First-principles data

At the r²SCAN level, Cs2K2ZnBiSb (R3m) shows a V/N of 48.4 Å^3/atom. At the HSE06+D3 level, HfZrS4 (C2/m) shows a V/N of 23.0 Å^3/atom. At the MACE-MPA-0 (machine-learned potential) level, LaPtGa3 (I4mm, #107) shows a V/N of 20.5 Å^3/atom. According to r²SCAN, SrAg2Te2 (C2/c, #15) has a V/N of 31.3 Å^3/atom. At the GGA-PBEsol level, Hf2AsP (P63/mmc) shows a V/N of 18.3 Å^3/atom. At the SevenNet-0 (machine-learned potential) level, YSc3Al4 (Im-3m) shows a V/N of 20.4 Å^3/atom. At the PET-OMat-S (machine-learned potential) level, Mg3DyY2ZnSi2 (Amm2, #38) shows a V/N of 21.6 Å^3/atom. According to MACE-MPA-0 (machine-learned potential), ZrVNb6 (Amm2, #38) has a V/N of 18.3 Å^3/atom. According to PET-MAD-S 1.6+D3(BJ) (machine-learned potential), Cd4Zn6Se3STe6 (Cm, #8) has a V/N of 27.8 Å^3/atom. According to GGA-PBEsol, wolframite-type NiWO4 (remark: not the ground state) has a V/N of 10.4 Å^3/atom. In experiments on NiWO4 (P2/c), the volume is 10.65 Å³/atom (diffraction). At the GGA-PBEsol level, In5GaP2Sb4 (Cm) shows a V/N of 30.3 Å^3/atom. According to r²SCAN, Sr4PoS3 (Pm-3m) has a V/N of 31.0 Å^3/atom. According to LDA, NaAgIn2Te4 (I-42m, #121) has a V/N of 34.4 Å^3/atom. According to r²SCAN, WPd3 (I4/mmm, #139) has a V/N of 14.8 Å^3/atom. According to r²SCAN, Ag2Sb2SeS5 (Cm, #8) has a V/N of 25.0 Å^3/atom. At the r²SCAN level, La3MoW2N6 (C2/m) shows a V/N of 14.4 Å^3/atom. According to r2SCAN+D3(BJ)-ATM, Hf2IrAl8 (P4/mmm, #123) has a V/N of 16.6 Å^3/atom. At the HSE level, Ca2Sr6NiPd (Amm2, #38) shows a V/N of 43.5 Å^3/atom. At the PET-OMat-S (machine-learned potential) level, CaMgLa4S6 (P2/m, #10) shows a V/N of 23.9 Å^3/atom. According to r²SCAN, Ba4Y4Sb3As (Amm2) has a V/N of 35.2 Å^3/atom. At the MACE-MPA-0 (machine-learned potential) level, CsPrCdTe3 (Cmcm, #63) shows a V/N of 40.9 Å^3/atom. Experiment gives it a volume of 38.59 Å³/atom (293 K, diffraction). According to SevenNet-0+D3(BJ) (machine-learned potential), chalcopyrite CuGaSe2 (I-42d) has a V/N of 21.7 Å^3/atom. Measurements on it find a volume of 21.76 Å³/atom (293 K, diffraction). According to CHGNet 0.3.0+D3(BJ) (machine-learned potential), HfMoO5 (C2/c) has a V/N of 16.0 Å^3/atom. According to vdW-DF3-opt1, AsS2 (P-3m1) has a V/N of 19.7 Å^3/atom. According to OFR2, Rb2SnBr2Cl4 (I4/mmm, #139) has a V/N of 29.4 Å^3/atom. According to LDA, At2Br (C2, #5) has a V/N of 39.4 Å^3/atom. At the SG4 level, Ba2CuAgF12 (C2/m) shows a V/N of 14.3 Å^3/atom. According to GGA-PBEsol, LiNbSO (C2/m, #12) has a V/N of 12.9 Å^3/atom. At the PET-OMat-S (machine-learned potential) level, Ta2Pt (I4/mcm, #140) shows a V/N of 17.7 Å^3/atom. At the r²SCAN level, epsilon-FeSi-type NiSi shows a V/N of 11.1 Å^3/atom. In the lab, NiSi (Pnma) shows a volume of 12.09 Å³/atom (diffraction). According to GGA-PBEsol, YSc5SiSe3S2 (Cm, #8) has a V/N of 19.4 Å^3/atom. At the r2SCAN+SOC level, Rh2AgAu3Zn6 (I4mm, #107) shows a V/N of 14.8 Å^3/atom.